DFT results

formula  symmetry  system  theory  volume [Å³ per atom]  experimental value
AlMgB₄  P6/mmm, no. 191  1 + 1 superlattice  LDA  8.7  -
Pb₂ZnMgAs₄  I4̄, no. 82  -  TM  27.5  -
O3-CoNaO₂  -  -  PBEsol  9.3  -
fergusonite LaNbO4  C2/c  +1% biaxial strain in the (010) plane  PET-OMAD-S (machine-learned potential)  14.1  unstrained LaNbO4 (C2/c): volume = 13.85 Å³/atom (diffraction)
InS  Pnnm, no. 58  +1% biaxial strain in the (001) plane  r2SCAN  25.3  unstrained InS (Pnnm): volume = 23.29 Å³/atom (diffraction)
In4Ni4BiSb3  P-43m  -  r2SCAN  20.5  -
cubic perovskite NbBaO₃  Pm3̄m, no. 221  -  LDA  13.3  volume = 13.18 Å³/atom (diffraction)
Ge₅SSe₃Te  R3m, no. 160  -  MACE-MPA-0 (machine-learned potential)  24.0  -
Zr3Ti3Ge2P  P-62m  -  PET-OMat-S (machine-learned potential)  17.6  -
AlZrSe  P4/nmm, no. 129  -  r2SCAN  19.9  -
AlMoNbTi  P4mm, no. 99  -  optB88-vdW  16.6  -
InAl₅Ga₂N₈  Pm, no. 6  -  BEEF-vdW  11.6  -